Q: What does SG4 give for B20 cobalt monosilicide (remark: without LO-TO splitting)?
A: The highest zone-center phonon frequency is 443 cm-1.
As measured, it has a highest zone-centre phonon of 423.4 cm⁻¹ (B20 cubic, single crystal, 40 K, inelastic neutron scattering).

Q: What does GGA-PBEsol give for AuAgCu$_{2}$ (I4/mmm, No. 139) (remark: without LO-TO splitting)?
A: The highest zone-center phonon frequency is 210 cm-1.

Q: What does r²SCAN give for γ-tellurium dioxide (P2$_{1}$2$_{1}$2$_{1}$, No. 19) (remark: doubtful: two programs disagree under PBEsol)?
A: The lattice constant a is 4.434 Å.
Measurements on TeO2 (P212121) find a = 4.343 Å (single crystal, 296 K, single-crystal X-ray diffraction, on the paper's own axes).

Task: estimate the v2-sregTM result for ZrNb₂ReS₈ (P3m1) (biaxial ε_∥ = +0.8%, (0001) plane).
Answer: net magnetic moment 0.06 μB/atom

Q: What does HSE give for Sr$_{2}$PdO$_{4}$ (Cmmm, No. 65)?
A: The formation energy is -1.79 eV/atom.

Q: What does HSE give for LaNi$_{2}$Ge$_{2}$ (I4/mmm, No. 139)?
A: The computed band gap is 0.00 eV.
When it is measured, the band gap is 0 eV (a metal, no gap).

Task: estimate the HSE result for Ca$_{4}$TeSeF$_{4}$ (Cmmm, No. 65) (+3% biaxial strain in the (001) plane).
Answer: lowest optical phonon at the zone centre (negative if imaginary) 40.78 cm⁻¹

Task: estimate the GGA-PBEsol result for MgPdZn (Amm2, No. 38).
Answer: longitudinal speed of sound in a polycrystal 4.780 km/s, transverse speed of sound in a polycrystal 2.526 km/s and elastic Debye temperature 340.2 K